Calculated properties

r2SCAN meta-GGA run on B20 NiSi, substitutional Cu impurity at the Ni site, 1 in 16 finished: a-axis lattice constant = 4.480 Å, mean dopant-site bond length (CN = 7) = 2.450 Å, ΔV_atom/V_atom = 0.975 %
r2SCAN meta-GGA run on Ag1 Au1 Pt2 Sc4 (R3̄m) finished: a-axis lattice constant = 4.711 Å, unit-cell parameter c = 23.18 Å
GGA-PBEsol run on Cu8 Ni1 (I4/mmm), substitutional Mn impurity at the Cu site (next to 10 Cu and 2 Ni), 1 in 24 finished: a-axis lattice constant = 7.548 Å, unit-cell parameter c = 3.555 Å, mean dopant-site bond length (CN = 12) = 2.520 Å, ΔV_atom/V_atom = 0.700 %
r2SCAN meta-GGA run on BaSi4O9 (P-6c2), Se substituting for O (3-fold site), 1 in 18 finished: a-axis lattice constant = 6.619 Å, unit-cell parameter c = 9.552 Å, mean dopant-site bond length (CN = 2) = 2.382 Å, ΔV_atom/V_atom = 5.620 %
GGA-PBEsol run on KGeF3 (P21/m) finished: a-axis lattice constant = 4.591 Å, lattice parameter b = 5.588 Å, unit-cell parameter c = 7.235 Å
r2SCAN meta-GGA run on Chevrel-phase Mo₃S₄, substitutional F impurity at the S site (4-fold site), 1 in 16 finished: a-axis lattice constant = 9.337 Å, unit-cell parameter c = 10.93 Å, mean dopant-site bond length (CN = 4) = 2.407 Å, ΔV_atom/V_atom = 0.882 %
r2SCAN meta-GGA run on wattersite CrHg₅O₆ finished: a-axis lattice constant = 11.30 Å, lattice parameter b = 11.82 Å, unit-cell parameter c = 6.671 Å, ∠(a, c) of the conventional cell = 98.61 °; vs lab value: a = 11.25, b = 11.63, c = 6.595 Å (X-ray powder diffraction, on the paper's own axes)
r2SCAN meta-GGA run on Cu3 O6 Sr2 Y1 (P4/mmm) finished: a-axis lattice constant = 3.780 Å, unit-cell parameter c = 11.51 Å, calculated density = 5.561 g/cm^3, nearest-neighbor distance averaged over all atoms = 2.050 Å, minimum distance between any two atoms = 1.795 Å
r2SCAN meta-GGA run on Pd2AgSn (P4/mmm) finished: a-axis lattice constant = 3.998 Å, unit-cell parameter c = 8.450 Å
r2SCAN meta-GGA run on As8 Ga3 In5 (R3), substitutional Cd impurity at the Ga site, 1 in 6 finished: a-axis lattice constant = 10.31 Å, unit-cell parameter c = 12.61 Å, mean dopant-site bond length (CN = 4) = 2.690 Å, ΔV_atom/V_atom = 0.782 %
r2SCAN meta-GGA run on Al1 As1 In3 Sb3 (Amm2), substitutional S impurity at the As site, 1 in 4 finished: a-axis lattice constant = 4.501 Å, lattice parameter b = 9.002 Å, unit-cell parameter c = 12.68 Å, mean dopant-site bond length (CN = 4) = 2.683 Å, ΔV_atom/V_atom = 0.435 %
r2SCAN meta-GGA run on Ga4 La1 Sc2 (Immm) finished: a-axis lattice constant = 4.087 Å, lattice parameter b = 4.227 Å, unit-cell parameter c = 17.63 Å, calculated density = 5.536 g/cm^3, nearest-neighbor distance averaged over all atoms = 2.692 Å, minimum distance between any two atoms = 2.502 Å